DFT results

O3Sr2Zn [Pnma], +1% biaxial strain parallel to (100) by rigid-ion Morse (force field) => volume 15 A^3/atom
B2BaCdO5 [C2] by SCAN+rVV10 => volume 13 A^3/atom
CsCl-type rhodium aluminide by DFT-LDA => volume 13 A^3/atom
hexagonal close-packed osmium by DFT-LDA => volume 14 A^3/atom [lab value: volume 13.99 Å³/atom (diffraction)]
InIr2Mg [Fm-3m] by DFT-LDA => volume 15 A^3/atom
Al2CoTi [Cmmm] by r²SCAN => volume 14 A^3/atom
Al2GaP2Sb [I-4m2] by r²SCAN => volume 23 A^3/atom
SbVZr [I4/mmm] by HSEsol+SOC => volume 19 A^3/atom
L12 Ni3Ge [Pm-3m] by r²SCAN => volume 11 A^3/atom
Au2GaO6Sc [P2/m] by SevenNet-0 (machine-learned potential) => volume 13 A^3/atom
zirconium monogermanide [P6_3/mmc] by GGA-PBEsol => volume 21 A^3/atom
AgAsNa2Te4 [I-4] by HSE => volume 33 A^3/atom